Calculated properties

According to rev-vdW-DF2, trigonal GeGaBiS [P3m1] has a V/N of 27 Å³/atom.
At the PBEsol level, monoclinic Sc2V2As3PO16 [Cm] shows a V/N of 12 Å³/atom.
At the SevenNet-0 (machine-learned potential) level, CuAg3Bi2O8 [P-1] shows a V/N of 13 Å³/atom.
According to PBEsol, Ta4TiV3Fe4 [P2/m] has a V/N of 14 Å³/atom.
At the MACE-MPA-0 (machine-learned potential) level, trigonal CoNiCu2 [P3m1] shows a V/N of 11 Å³/atom.
According to HSE06, half-Heusler TiNiGe has a V/N of 15 Å³/atom.
At the PBEsol level, tetragonal NbWO4 [I4_1md] shows a V/N of 11 Å³/atom.
At the EAM (force field) level, tetragonal AuAg4 [I4/mmm] shows a V/N of 17 Å³/atom.
At the r²SCAN level, monoclinic ordered Rb3Ta0.5Nb0.5Se3Te [Cm] shows a V/N of 38 Å³/atom.
At the PBEsol level, monoclinic FeIr4Rh3 [C2/m] shows a V/N of 14 Å³/atom.
At the optB88-vdW level, RuPdSb [F-43m] shows a V/N of 19 Å³/atom.
According to PET-OMat-S (machine-learned potential), tetragonal SrNi2Ge2 [I4/mmm] has a V/N of 18 Å³/atom.
According to PBEsol, tetragonal ReGa3 [P4_2/mnm] has a V/N of 18 Å³/atom.
According to LDA, monoclinic PtPdS4 [C2/m] (remark: doubtful: it relaxed to a cell whose proportions differ from the given one's by over 8%) has a V/N of 16 Å³/atom.
At the r²SCAN level, Hf6Si2P [P-62m] shows a V/N of 18 Å³/atom.
At the SevenNet-0 (machine-learned potential) level, monoclinic RbTiSe2 [C2/c] shows a V/N of 34 Å³/atom.
At the PBEsol level, rhombohedral CaAlGaB2O7 [R3c] shows a V/N of 13 Å³/atom.
At the PET-OMAD-S (machine-learned potential) level, tetragonal YTi2Rh2 [I4/mmm] shows a V/N of 18 Å³/atom.
According to PBEsol+U, tetragonal ordered Hf0.75Zr0.25O2 [I-42m] has a V/N of 11 Å³/atom.
According to PBEsol, trigonal ZrNi3Zn2 [P-3m1] has a V/N of 13 Å³/atom.
At the r²SCAN level, tetragonal Hf3RuPd2 [P4/mmm] shows a V/N of 18 Å³/atom.
According to PBEsol, tetragonal Nb4W5 [I4/mmm] has a V/N of 16 Å³/atom.
At the SevenNet-l3i5 (machine-learned potential) level, SrIrNiSb2 [P4/nmm] shows a V/N of 22 Å³/atom.
At the PBEsol level, tetragonal Fe2CoNi4 [I4/mmm] shows a V/N of 11 Å³/atom.
At the AM05 level, tetragonal Mn3Ni [I4/mmm] (remark: doubtful: the cell isn't fully relaxed) shows a V/N of 10 Å³/atom.
At the PBEsol level, Ca4As2BrI [R-3m] (remark: doubtful: it relaxed to a cell whose proportions differ from the given one's by over 8%) shows a V/N of 29 Å³/atom.
According to PBEsol, LaY3Cu4S4Te4 [P1] has a V/N of 21 Å³/atom.
At the PBEsol level, ZrTaCoSi2 [I-4m2] shows a V/N of 16 Å³/atom.
At the PBEsol level, hafnon (HfSiO4) shows a V/N of 11 Å³/atom. As measured, it has a volume of 10.73 Å³/atom (diffraction).
At the PBEsol level, tetragonal V2Al3 [P4/m] shows a V/N of 14 Å³/atom.
According to BEEF-vdW, hexagonal CoAl3 [P6_3/mmc] has a V/N of 14 Å³/atom.
At the MACE-MPA-0 (machine-learned potential) level, CsKNa10As4 [C2/m] shows a V/N of 32 Å³/atom.